Computed values

With LAK, we obtain for Mn2CoSn in F-43m, No. 216 (at 20 gigapascals) a DOS within ~0.2 eV of EF of 0.576 states/eV per atom, a mean magnitude of the group velocity on the Fermi surface of 3.812 10⁵ m/s, a spin polarization around the Fermi energy of -48.13 % and a largest single-site spin moment (m_max) of 3.686 μ_B.
Calculations on Zr3MoSe6 in R-3, No. 148 with DFT (PBEsol) yield a DOS within ~0.2 eV of EF of 0.502 states/eV per atom, a spin polarization around the Fermi energy of -11.39 % and a largest single-site spin moment (m_max) of 0.879 μ_B.
With r2SCAN+D3(BJ), we obtain for Sb2InSn in P4/mmm, No. 123 (-2% isotropic strain within the (001) plane) (remark: doubtful: the k-mesh, or the interpolation on it, may be too coarse) a DOS within ~0.2 eV of EF of 0.446 states/eV per atom and a mean magnitude of the group velocity on the Fermi surface of 9.546 10⁵ m/s.
Calculations on Ag7Zn3 in C2/m, No. 12 with hybrid DFT (HSE06) yield a DOS within ~0.2 eV of EF of 0.228 states/eV per atom.
With DFT (r2SCAN), we obtain for SrMg2Ag4 in I4/mmm (+2% uniaxial strain along [110]) (remark: doubtful) a DOS within ~0.2 eV of EF of 0.329 states/eV per atom.
With DFT (r2SCAN), we obtain for YCoIr4 in Cmmm, No. 65 (at 5 gigapascals) a DOS within ~0.2 eV of EF of 1.221 states/eV per atom.
With DFT (PBEsol), we obtain for FeMnPt3Ni in P4mm, No. 99 (at 4 gigapascals) (remark: not the ground state) a DOS within ~0.2 eV of EF of 1.341 states/eV per atom, a spin polarization around the Fermi energy of 17.67 %, a largest single-site spin moment (m_max) of 2.769 μ_B and a local orbital moment on the most magnetic species of 0.058 μ_B.
With r2SCAN+D3(BJ), we obtain for HgSbAs in C2/m a DOS within ~0.2 eV of EF of 0.312 states/eV per atom and a relative total energy (R3m phase taken as zero) of 48.82 meV atom⁻¹.
Calculations on Co3NiGe4 in C2/m, No. 12 with hybrid DFT (HSE06) yield a DOS within ~0.2 eV of EF of 0.267 states/eV per atom.
Calculations on In2HgTe2 in P2_1/m, No. 11 with hybrid DFT (HSE06) yield a DOS within ~0.2 eV of EF of 0.295 states/eV per atom.
With DFT (r2SCAN), we obtain for TaIr5 in C2/m (on the lattice of TaPt5) a DOS within ~0.2 eV of EF of 0.875 states/eV per atom, a Hill-averaged shear modulus GH of 165.4 GPa, a modulus of elasticity (Hill average) of 410.3 GPa, an isotropic Poisson ratio (VRH) of 0.240, a longitudinal sound velocity vl (polycrystalline) of 4.874 km/s and a polycrystalline shear wave velocity of 2.850 km/s.
Calculations on Y3Hg4Al2 in C2/m, No. 12 with hybrid DFT (HSE06) yield a DOS within ~0.2 eV of EF of 0.424 states/eV per atom.
Calculations on Si2CGe in Pmc21 (-0.5% biaxial strain in the (100) plane) with SCAN yield a DOS within ~0.2 eV of EF of 0.060 states/eV per atom.
Calculations on Nb3B4 in Immm, No. 71 (-1% isotropic strain within the (100) plane) with LAK yield a DOS within ~0.2 eV of EF of 0.261 states/eV per atom.
Calculations on SmIr3B in Pm-3m, No. 221 (+1.5% isotropic strain within the (001) plane) with DFT (PBEsol) yield a DOS within ~0.2 eV of EF of 2.062 states/eV per atom, a spin polarization around the Fermi energy of 73.93 %, a largest single-site spin moment (m_max) of 5.140 μ_B, a strain energy Es of 9.364 meV atom⁻¹ and an avg. in-plane stress (+ = tension) of 6.505 GPa.
Calculations on UAuAs2 in P4/nmm, No. 129 with PBEsol+SOC (remark: doubtful) yield a DOS within ~0.2 eV of EF of 1.541 states/eV per atom, a largest single-site spin moment (m_max) of 1.368 μ_B and a maximum absolute site-resolved orbital moment m_orb of 1.812 μ_B.
Calculations on Rb4PtAs2 in R-3m, No. 166 (at 1.5 gigapascals) with DFT (r2SCAN) yield a DOS within ~0.2 eV of EF of 0.955 states/eV per atom.
Calculations on dihafnium silicide in I4/mcm, No. 140 ([100] axis strained uniaxially by +3%) with DFT (r2SCAN) yield a DOS within ~0.2 eV of EF of 0.358 states/eV per atom, a strain energy Es of 11.64 meV atom⁻¹ and a σ (uniaxial, tension positive) of 6.683 GPa.
Calculations on V2WSi6 in C222, No. 21 ([001] axis strained uniaxially by -2%) with hybrid DFT (HSE06) yield a DOS within ~0.2 eV of EF of 0.225 states/eV per atom and a σ (uniaxial, tension positive) of -10.23 GPa.
With DFT (r2SCAN), we obtain for Ti5Mg2 in C2/m, No. 12 a DOS within ~0.2 eV of EF of 1.232 states/eV per atom.
Experimentally, CaMn2Bi2 (P-3m1) has an ordered moment of 3.85 μB (trigonal CaAl2Si2-type, for Mn, neutron diffraction). Calculations on CaMn2Bi2 in P-3m1 with hybrid DFT (HSE06) (remark: not the ground state) yield a DOS within ~0.2 eV of EF of 0.178 states/eV per atom, a spin polarization around the Fermi energy of -55.30 % and a largest single-site spin moment (m_max) of 4.455 μ_B.
Calculations on Cd6LaSc in P4/mmm, No. 123 with DFT (PBEsol) yield a DOS within ~0.2 eV of EF of 0.393 states/eV per atom.
Calculations on LaZn2GeC in Cmcm (+0.8% biaxial strain in the (001) plane) with DFT (PBEsol) yield a DOS within ~0.2 eV of EF of 0.408 states/eV per atom, a strain energy Es of 0.972 meV atom⁻¹ and an avg. in-plane stress (+ = tension) of 1.195 GPa.
Calculations on SrRh2S6 in P-31m, No. 162 with r2SCAN-L yield a DOS within ~0.2 eV of EF of 0.460 states/eV per atom.
With r2SCAN+SOC, we obtain for CePt4In in F-43m, No. 216 (+1% isotropic strain within the (001) plane) a DOS within ~0.2 eV of EF of 0.865 states/eV per atom.
Calculations on W2Mo2CrC5 in Amm2, No. 38 (-4.5% isotropic strain within the (001) plane) with r2SCAN-L yield a DOS within ~0.2 eV of EF of 0.196 states/eV per atom.
With DFT (r2SCAN), we obtain for Pb2Hg2S3Te in Pmmm, No. 47 a DOS within ~0.2 eV of EF of 0.259 states/eV per atom.
Calculations on V2TiSi2C5 in P3m1 (+1% biaxial strain in the (0001) plane, other dimensions held) with mBEEF (remark: doubtful: the average over energy may be far from the value at the Fermi level itself, and can even change the other way) yield a DOS within ~0.2 eV of EF of 0.392 states/eV per atom.
With hybrid DFT (HSE06), we obtain for In4AlN3Sb2 in Imm2, No. 44 a DOS within ~0.2 eV of EF of 0.143 states/eV per atom.
Calculations on Mn2Fe3Al4 in P-3m1, No. 164 (at 12 gigapascals) with WC yield a DOS within ~0.2 eV of EF of 0.826 states/eV per atom, a spin polarization around the Fermi energy of -23.01 % and a largest single-site spin moment (m_max) of 1.526 μ_B.
With DFT (LDA), we obtain for In2WBr6 in Fm-3m, No. 225 a DOS within ~0.2 eV of EF of 0.874 states/eV per atom.
Calculations on Sc2Fe2CoAl in C2/m (+1% biaxial strain in the (100) plane) with DFT (r2SCAN) yield a DOS within ~0.2 eV of EF of 0.619 states/eV per atom, a spin polarization around the Fermi energy of -7.27 % and a largest single-site spin moment (m_max) of 2.215 μ_B.